Computed values

In the lab, Mn2O3 (Ia-3) shows a volume of 10.43 Å³/atom (diffraction). rhombohedral Mn2O3 [R-3] was studied in r2SCAN+U+rVV10, where its volume equals 10.2 Å³/atom.

Within r2SCAN, orthorhombic RbMnCrSe2 [Cccm] is found to have a volume of 25.0 Å³/atom.

Experimentally, Ca2N (R-3m) has a volume of 24.02 Å³/atom (298 K, diffraction). Within r2SCAN+rVV10, trigonal Ca2N [P-3m1] is found to have a volume of 23.8 Å³/atom.

Within PBE, hexagonal Sc3Ru3PS2 [P-62m] is found to have a volume of 14.9 Å³/atom.

Within r2SCAN, Y3Ru [Pnma] is found to have a volume of 26.9 Å³/atom.

Y4GeS2Br4 [P-3m1] was studied in r2SCAN, where its volume equals 29.6 Å³/atom.

CrNiGe [Pnma] was studied in r2SCAN, where its volume equals 13.4 Å³/atom.

hexagonal Ti5Pt3C [P63/mcm] was studied in r2SCAN, where its volume equals 14.6 Å³/atom.

Within r2SCAN+rVV10, orthorhombic BaSrSnS4 [Ama2] is found to have a volume of 28.8 Å³/atom.

rhombohedral ScCuGe [R3m] (ISPIN = 1) was studied in r2SCAN, where its volume equals 16.8 Å³/atom.

When KBiF6 (P-4c2) is measured, the volume is 17.33 Å³/atom (diffraction). Within LDA, KBiF6 [P-31c] is found to have a volume of 16.9 Å³/atom.

When BiOF (P4/nmm) is measured, the volume is 14.57 Å³/atom (diffraction). tetragonal BiOF [P4mm] was studied in PBE, where its volume equals 16.2 Å³/atom.